[DFT-PBEsol] CoWP in Pnma, (010) surface, 5.6 Å film (remark: doubtful: it includes the strain energy of another functional's geometry): specific surface energy = 2.80 J m-2
[DFT-PBE] ScAlN2 in P3m1, (11-20) surface, 6.7 Å film: VBM depth below vacuum = 4.37 eV
[DFT-PBEsol] beryllium titanium boride BeTiB in P-6m2, (11-20)-oriented surface, thickness t = 6.6 Å: density of electronic states g(E) within roughly 0.2 eV on either side of the Fermi level = 0.770 states/eV per atom
[r²SCAN+rVV10] WMoSe4 in C2/m, neutral Se interstitial, 24-atom cell, from the pure elements (remark: doubtful: the cells may differ in a second way, such as a distortion that only some of them made, so their differences needn't come from the stated change): formation energy E_f = 3.28 eV
[WC] gold(111) surface, thickness t = 16.5 Å: density of electronic states g(E) within roughly 0.2 eV on either side of the Fermi level = 0.300 states/eV per atom
[DFT (LDA)] γ-lithium aluminum oxide(001) surface, thickness t = 6.3 Å: VBM depth below vacuum = 6.66 eV
[DFT-PBEsol] indium gallium aluminum antimonide InGaAlSb3 in Cm, (010)-oriented surface, thickness t = 6.6 Å: VBM depth below vacuum = 4.75 eV
[DFT-PBE] rock-salt strontium telluride(110) surface in Fm-3m, thickness t = 9.5 Å: specific surface energy = 0.55 J m-2
[DFT-PBEsol] ordered Ta0.5Nb0.5Ga3 in P4/mmm, Zn(Ga) defect (next to 8 Ga and 4 Ta), 1 in every 24 substituted: ΔE_sub = -0.06 eV
[SCAN] TaNb5C2N4 in P1, neutral Nb vacancy (site 3 of 5), 24-atom cell: density of electronic states g(E) within roughly 0.4 eV on either side of the Fermi level = 0.326 states/eV per atom
[BLYP+D3(BJ)] gallium aluminum arsenide Ga2AlAs3 in Imm2, (010)-oriented surface, thickness t = 18.3 Å (remark: doubtful: it includes the strain energy of another functional's geometry): specific surface energy = 0.94 J m-2
[DFT-PBE] Hf2WTiO8 in Cmmm, neutral Hf vacancy, 24-atom cell, from the pure elements (remark: doubtful: it includes the strain energy of another functional's geometry): formation energy E_f = 4.02 eV
[PW91] cadmium indium aluminum oxide CdInAlO4 in R3m, (11-20)-oriented surface, thickness t = 6.7 Å: VBM depth below vacuum = 6.05 eV
[r²SCAN+D3(BJ)] 2H-SnS2 in P-3m1, sheet, 3 layers: VBM depth below vacuum = 6.98 eV; vs expt.: SnS2 (P-3m1): ionisation energy 6.54 eV
[PBE+D3(BJ)] ordered Zr0.5Ti0.5Te2 in P2/m, 2D slab, 1L: ΔHf = -0.63 eV atom⁻¹
[WC] MgCd5S3Se3 in P3m1, O(i)^{0} defect, 36-site supercell, all Δμ = 0 relative to the elemental phases (remark: doubtful: it includes the strain energy of another functional's geometry): formation energy E_f = -0.05 eV
[SevenNet-l3i5 (machine-learned potential)] PtPdSi2 in P21/m, (010) surface, 3.6 Å film: specific surface energy = 1.08 J m-2
[rigid-ion Morse (force field)] TiSn2SiO8 in P3m1 (remark: doubtful: the cell and its end members may not have kept one structure): mixing enthalpy with respect to P3m1 TiSi3O8 and P3m1 TiSn3O8 = 6.250 meV per atom
[DFT-PBEsol] titanium mononitride in I4/mmm, O(N) defect, -1% biaxial strain in the (001) plane, 1/16 doping: unit cell dimension a = 2.945 Å, c = 4.230 Å, doped-site bond distance d_avg, averaged over the 6 nearest neighbours = 2.184 Å, per-atom volume change ΔV/V0 = 0.251 %
[DFT-PBE] WSiC2(11-20) surface in R3m, thickness t = 4.7 Å: density of electronic states g(E) within roughly 0.2 eV on either side of the Fermi level = 0.456 states/eV per atom
[DFT (r2SCAN)] ordered Mg0.5Zn0.5O(11-20) surface in R3m, thickness t = 8.2 Å: calculated Eg^dir = 2.473 eV; vs expt.: Mg0.5Zn0.5O (alloy, P63mc): band gap 4.5 eV (film)
[PET-OMat-S (machine-learned potential)] W2Mo3 in C2/m, (100) surface, 12.8 Å film: specific surface energy = 2.98 J m-2
[DFT-PBE] niobium tetratelluride(110) surface in P4/mcc, thickness t = 13.8 Å: work function Φ = 3.82 eV
[DFT-PBEsol] ZrW2 in Fd-3m, neutral Zr vacancy, 24-atom cell: density of electronic states g(E) within roughly 0.4 eV on either side of the Fermi level = 0.760 states/eV per atom